At the BEEF-vdW level, cesium triborate (CsB3O5) (P212121) shows an enthalpy of formation of -2.42 eV/atom.
At the r2SCAN+rVV10, corrected for spin-orbit coupling level, rock-salt uranium nitride shows an enthalpy of formation of -1.60 eV/atom. Measurements on UN (Fm-3m) find a formation enthalpy of -294.6 kJ/mol (298 K).
According to rev-vdW-DF2, Pb7Bi4Se13 (C2/m) has an enthalpy of formation of -0.48 eV/atom.
At the B3LYP level, aluminum nitride (AlN) shows an enthalpy of formation of -1.69 eV/atom. When it is measured, the formation enthalpy is -318 kJ/mol, or -1.648 eV/atom (298.15 K).
According to vdW-DF-cx, tantalum tetrachloride (TaCl4) (C2/m) has an enthalpy of formation of -1.48 eV/atom. As measured, TaCl4 (C2/m) has a formation enthalpy of -705 kJ/mol (monoclinic, 298 K).
At the DFT-HSE06 level, RhSn2 (I4/mcm) shows an enthalpy of formation of -0.49 eV/atom.
According to PET-OMat (a learned potential that was trained on PBE), at its own relaxed structure and not DFT's, C40 chromium disilicide (P6222) has an enthalpy of formation of -0.34 eV/atom. When it is measured, the formation enthalpy is -23.1 kcal/mol, or -0.334 eV/atom (298 K).
According to DFT-r2SCAN, iridium disulfide (IrS2) (Pnma) has an enthalpy of formation of -0.52 eV/atom. In the lab, IrS2 (Pnma) shows a formation enthalpy of -34.6 kcal/mol (298 K).
According to rVV10, cotunnite-type barium iodide has an enthalpy of formation of -1.85 eV/atom. Experimentally, it has a formation enthalpy of -144 kcal/mol (PbCl2 type, 298 K).
According to PBE0, K2NiF4-type Ba2S4Zr has an enthalpy of formation of -2.15 eV/atom.
According to PBE0, manganese phosphorus triselenide (MnPSe3) (R-3) has an enthalpy of formation of -0.58 eV/atom.
At the vdW-DF-cx level, antifluorite potassium telluride shows an enthalpy of formation of -1.02 eV/atom.
According to DFT-PBEsol, CoGa2O4 (Imma) has an enthalpy of formation of -1.56 eV/atom.
At the vdW-DF-cx level, C14 ScMn2 (P63/mmc) shows an enthalpy of formation of -0.19 eV/atom.
According to r2SCANh, MoPt (Pmma) has an enthalpy of formation of -0.36 eV/atom.
According to rVV10, InNi2Ti (Fm-3m) has an enthalpy of formation of -0.32 eV/atom. In experiments on it, the formation enthalpy is -114 kJ/mol (298 K, direct reaction calorimetry).